DFT results

Compound & Space group & System & Method & Result & experiment \\
\hline
Zn5Mg3O8 & Pm, No. 6 & uniaxial strain ε = +1% along [001] & r2SCAN & a-axis length 7.717 Å; unit-cell edge length b 3.244 Å; length of lattice vector c 7.614 Å; theoretical density 4.615 g/cm³; mean nearest-neighbor separation 1.969 Å; minimum first-shell distance around O 1.956 Å & - \\
GaAuLi2 & F-43m, No. 216 & under 10 GPa & MS2 & volume 12.9 A^3/atom & GaAuLi2 (F-43m) at ambient pressure: volume 14.81 Å³/atom (diffraction) \\
HfZrI4Cl4 & P2 & on the lattice of HfZrBr4Cl4 & LDA & harmonic average of the effective mass of holes over crystal directions 0.544 m0 & - \\
ZrS (zirconium monosulfide) & P63/mmc, No. 194 & cell parameters taken from TiS & PBEsol & mean nearest-neighbor separation 2.448 Å; mean bond length between the Zr site and its 6 nearest neighbours 2.448 Å & - \\